DFT results

cubic SnAlTi₆C₂ [Fm3̄m]
functional: HSE06
calculated band gap: 0.00 eV

tetragonal Tl₂TeO₂F₄ [I4/m]
functional: r2SCAN
E_f: -1.76 eV atom⁻¹

monoclinic Ni₂Pd₂CoMn [P2/m], +1.5% [010] uniaxial strain, lateral dimensions fixed
functional: PBEsol
magnetic moment per atom: 1.18 μB/atom

SrCaPt2Al6 [Amm2]
functional: r2SCAN+rVV10
E_f: -0.72 eV atom⁻¹

hexagonal Sn₂Hf₆As [P6̄2m]
functional: PBEsol
mean density of states in a window of roughly ±0.2 eV centred on EF: 0.432 states/eV per atom

NbAs [I41md]
functional: HSE06
calculated band gap: 0.00 eV
experiment: band gap 0 eV (a metal, no gap)

ScPt5In2 [I4/mmm]
functional: PET-OMAD-S (machine-learned potential)
V/N: 16.4 Å3/atom

hexagonal PbRhSc₃Y₃Si [P6̄], -3.6% biaxial strain parallel to (0001)
functional: PET-MAD-S 1.6 (machine-learned potential)
V/N: 23.1 Å3/atom

trigonal PbBa₂Te₃ [P3̄m1], +1% biaxial strain parallel to (0001)
functional: PBEsol
direction-averaged hole mass mh (harmonic mean): 0.484 m_e
energy difference ΔE with respect to the unstrained lattice: 1.007 meV per atom
⟨σ∥⟩ (tension positive): 0.431 GPa

monoclinic ordered Cd₀.₁₂₅Hg₀.₃₇₅Mg₀.₅S₀.₂₅Se₀.₇₅ [Cm]
functional: HSE06
V/N: 26.9 Å3/atom

monoclinic Hf₂ZrBaO₇ [C2]
functional: r2SCAN
remark: doubtful
effective mass of electrons: 1.55 m_e

trigonal ZnSnSSe [P3m1], +3% biaxial strain parallel to (0001)
functional: r2SCAN+rVV10
remark: doubtful: two programs disagree under rev-vdW-DF2
energy difference ΔE with respect to the unstrained lattice: 15.28 meV per atom

trigonal ZnPt₂Ge₂ [P3̄m1], at a pressure of 2 GPa
functional: HSE03
mean density of states in a window of roughly ±0.2 eV centred on EF: 0.266 states/eV per atom

PtAuAg10 [Cm], +1.6% uniaxial strain along [010]
functional: r2SCAN
mean density of states in a window of roughly ±0.4 eV centred on EF: 0.277 states/eV per atom
energy difference ΔE with respect to the unstrained lattice: 1.864 meV per atom
uniaxial stress σ (positive in tension): 2.155 GPa

orthorhombic CoLiCl₃ [Cmc2₁], without spin polarization
functional: r2SCAN+rVV10
remark: doubtful: it includes the strain energy of another functional's geometry
energy difference ΔE relative to the calculation started from ferromagnetic (FM) order: 2124 meV per Co atom

kesterite-type SnZnCu₂S₄, +1.6% biaxial strain parallel to (110)
functional: PET-OMat-S (machine-learned potential)
V/N: 20.7 Å3/atom
experiment: unstrained SnZnCu2S4 (I-4): volume 20.02 Å³/atom (293 K, diffraction)

trigonal HfWS₂Te₂ [P3̄m1]
functional: rev-vdW-DF2
mean density of states in a window of roughly ±0.4 eV centred on EF: 0.464 states/eV per atom

orthorhombic PdCo₂SiO₄ [Fmm2], +3% biaxial strain parallel to (001)
functional: r2SCAN
magnetic moment per atom: 0.75 μB/atom

rhombohedral AlRh₃Ce₂ [R3̄m], with the lattice vectors of La₂Rh₃Al
functional: PBEsol
polycrystalline transverse sound velocity: 1.988 km/s
elastic-constant Debye temperature TD: 251.1 K

tetragonal FeV₄Te₄ [I4/m]
functional: PBEsol
magnetic moment per atom: 0.20 μB/atom

rhombohedral Zn₅Pb₂S₇ [R3m]
functional: r2SCAN+rVV10
V/N: 22.6 Å3/atom

trigonal ordered Sc₀.₁₂₅In₀.₇₅Ga₀.₁₂₅N [P3m1]
functional: HSE06
calculated lowest direct band-gap energy E_dir: 1.213 eV
direction-averaged hole mass mh (harmonic mean): 0.424 m_e
median optical transition energy: 6.350 eV

monoclinic C₂H₈N₂ [P2₁/c]
functional: PET-OMAD-S+D3(BJ) (machine-learned potential)
V/N: 6.5 Å3/atom
experiment: volume 6.74 Å³/atom (296 K, diffraction)

La6CuAuAl6Si4 [P-62m], +4.5% biaxial strain in the (0001) plane
functional: r2SCAN
mean density of states in a window of roughly ±0.4 eV centred on EF: 0.464 states/eV per atom
energy difference ΔE with respect to the unstrained lattice: 28.57 meV per atom
⟨σ∥⟩ (tension positive): 4.131 GPa